Computed values

formula & symmetry & system & theory & remark & result & experiment \\
\hline
SrZrN₂ & R-3m, #166 & - & HSE06 hybrid DFT & - & calculated Eg^dir 1.686 eV & - \\
GaAl₄N₅ & I4/m, #87 & external pressure of 4 GPa & r2SCAN meta-GGA & - & mean atomic volume 8.3 Å³ per atom & - \\
Cd₃Zn₂Se₃STe & Cm, #8 & +2% uniaxial deformation along [010] & rev-vdW-DF2 & - & mean atomic volume 27.6 Å³ per atom & - \\
InVO4 & I41/a & - & r2SCAN meta-GGA & - & mean atomic volume 10.9 Å³ per atom & InVO4 (Cmcm): volume 13.53 Å³/atom (diffraction) \\
hafnon (hafnium silicate) & - & (100) biaxial strain, ε = +1% & WC & - & strain energy per atom 3.655 meV/atom; average in-plane normal stress (+ tensile, − compressive) 5.318 GPa & - \\
strontium disulfide & C2/c, #15 & at the lattice parameters of SrSe₂ & HSE12 & - & calculated band gap Eg 2.97 eV & SrS2 (C2/c): band gap 2.47 eV (nanostructure, diffuse reflectance) \\
Sr₃Ca₅N₄F₄ & Cm, #8 & - & PBEsol+D3(BJ) & doubtful: it includes the strain energy of another functional's geometry & mixing energy relative to Sr₂NF and Ca₂NF in the Fd-3m structure 25.73 meV/atom & - \\
Pb2SeTe & P4/nmm & +2.4% biaxial strain in the (001) plane & DFT (PBEsol) & without LO-TO splitting & highest optical phonon frequency at Γ 125 1/cm & - \\
LiNCO & Cmcm, #63 & - & r²SCAN+D3(BJ) & doubtful & mean bond length between the Li site and its 2 nearest neighbours 2.223 Å & - \\
beta1-Cu3Al & Fm-3m & -1% biaxial strain in the (111) plane & r2SCAN meta-GGA & without LO-TO splitting & highest optical phonon frequency at Γ 315 1/cm & - \\
AgZn₃InO₅ & P1, #1 & - & MACE-MPA-0 (machine-learned potential) & - & G_Hill 26.93 GPa; Young's modulus E in the Hill approximation 74.37 GPa; Poisson's ratio from the Hill-averaged bulk and shear moduli 0.381; vL (polycrystal) 4.868 km s⁻¹; transverse elastic wave velocity in the polycrystal 2.135 km s⁻¹; θD from elastic constants 297.6 K & - \\
HfPdSi & P-62m, #189 & - & r2SCAN meta-GGA & - & density of states within about 0.2 eV of the Fermi energy 0.348 states/eV per atom; G_Hill 84.32 GPa; Young's modulus E in the Hill approximation 218.8 GPa; relative energy vs. the Pnma polymorph 47.73 meV/atom; Poisson's ratio from the Hill-averaged bulk and shear moduli 0.297; vL (polycrystal) 5.204 km s⁻¹ & - \\
Hg₃ZnTe₄ & Amm2, #38 & external pressure of 4 GPa & DFT-LDA & without LO-TO splitting & highest optical phonon frequency at Γ 196 1/cm & - \\
Lu₄S₃O₄ & Amm2, #38 & - & r2SCAN meta-GGA & without LO-TO splitting & highest optical phonon frequency at Γ 579 1/cm & - \\
iridium & Cmcm, #63 & - & HSEsol+SOC & - & calculated band gap Eg 0.00 eV & Ir (Fm-3m): band gap 0 eV (a metal, no gap) \\
Zn₂Cd₄SeTe₅ & P3m1, #156 & (0001) biaxial strain, ε = -1.5% & HSE06 hybrid DFT & - & calculated Eg^dir 1.358 eV; strain energy per atom 3.704 meV/atom; average in-plane normal stress (+ tensile, − compressive) -1.252 GPa & - \\
Cd₂Hg₃STe₄ & Cm, #8 & -1.6% uniaxial deformation along [010] & PET-MAD-S 1.6+D3(BJ) (machine-learned potential) & - & frequency of the lowest Γ-point optical mode (negative values denote imaginary frequencies) 19.83 1/cm & - \\
V₃Al & Pm-3n, #223 & - & r2SCAN meta-GGA & doubtful & frequency of the lowest Γ-point optical mode (negative values denote imaginary frequencies) 61.60 1/cm & - \\
ThNBr & P4/nmm & -1.5% biaxial strain in the (001) plane & r2SCAN meta-GGA & - & strain energy per atom 4.539 meV/atom; average in-plane normal stress (+ tensile, − compressive) -2.220 GPa & - \\
Ca₄InGa₅Si₂ & Imm2, #44 & - & HSE06 hybrid DFT & - & density of states within about 0.4 eV of the Fermi energy 0.288 states/eV per atom & - \\
cesium aluminum hydride & F-43m, #216 & - & DFT-LDA & - & conduction-band effective mass 0.66 m₀ & - \\
MgSnSe3 & R-3 & - & MS-PBEl & - & formation energy per atom -0.64 eV/atom & - \\
NbMoSeTe3 & P3m1 & - & r2SCAN meta-GGA & doubtful: it includes the strain energy of another functional's geometry & formation energy per atom -0.53 eV/atom & - \\
rock salt zirconium nitride & - & (111) biaxial strain, ε = -2.4% & DFT (PBEsol) & - & frequency of the lowest Γ-point optical mode (negative values denote imaginary frequencies) 520.6 1/cm & - \\
Ba2SrB2O6 & R-3m & - & DFT (PBEsol) & - & calculated Eg^dir 3.582 eV & - \\
SrVP₂O₈ & C2/m, #12 & - & HSE06 hybrid DFT & doubtful & directionally averaged hole effective mass (harmonic mean) 2.710 m₀ & - \\
V₃Cr₂W₇ & Immm, #71 & - & r²SCAN+SOC & - & density of states within about 0.4 eV of the Fermi energy 0.490 states/eV per atom & - \\
HfZrCo₄ & F-43m, #216 & - & DFT (PBEsol) & - & formation energy per atom -0.38 eV/atom & - \\
KNa₂LaI₆ & R3, #146 & - & HSE06 hybrid DFT & - & calculated band gap Eg 4.58 eV & - \\
KCP & Cc & - & r2SCAN meta-GGA & - & static relative permittivity 5.8 & - \\
Nb₄CuGaC₂ & P-6m2, #187 & - & rMS-RPBEl & doubtful: it includes the strain energy of another functional's geometry & formation energy per atom -0.43 eV/atom & - \\
Zr₅Ga & Cmmm, #65 & - & r2SCAN meta-GGA & doubtful: the average over energy may be far from the value at the Fermi level itself, and can even change the other way & density of states within about 0.2 eV of the Fermi energy 1.027 states/eV per atom & - \\